DFT results

Within GGA-PBEsol, CoLaGe in P4/nmm ((001) in-plane biaxial strain of -0.75%) is found to have a volume of 20 Å³/atom. In the lab, unstrained CoLaGe (P4/nmm) shows a volume of 20.60 Å³/atom (diffraction).
Within r2SCAN+D3(BJ), C9H5N in P-1 (+3% biaxial strain in the (010) plane) is found to have a volume of 11 Å³/atom. As measured, unstrained C9H5N (P-1) has a volume of 11.28 Å³/atom (120 K, diffraction).
Within MACE-MPA-0 (machine-learned potential), CuHfSiP in P4/nmm is found to have a volume of 15 Å³/atom.
PtSnO4 in Cmmm ((100) in-plane biaxial strain of -0.75%) was studied in r²SCAN, where its volume equals 11 Å³/atom.
SnGe4Si7 in Cm ((010) in-plane biaxial strain of -2%) was studied in GGA-PBEsol, where its volume equals 21 Å³/atom.
SnSeS in P4/mbm was studied in HISS+SOC, where its volume equals 24 Å³/atom.
BaO4 in P2/m was studied in DFT-LDA, where its volume equals 14 Å³/atom.
Within GGA-PBE, Ni2Er5Sb in I4/mcm is found to have a volume of 24 Å³/atom.
Cr2Ta2Ti2C3 in C2/m was studied in GGA-PBEsol, where its volume equals 12 Å³/atom.
Within r2SCAN+rVV10, xenon (Xe) in P63/mmc is found to have a volume of 57 Å³/atom.
Re7V2 in P-3m1 ((0001) in-plane biaxial strain of -1.6%) was studied in r²SCAN, where its volume equals 14 Å³/atom.
ZnCo2Lu3 in P4/mmm was studied in GGA-PBEsol, where its volume equals 18 Å³/atom.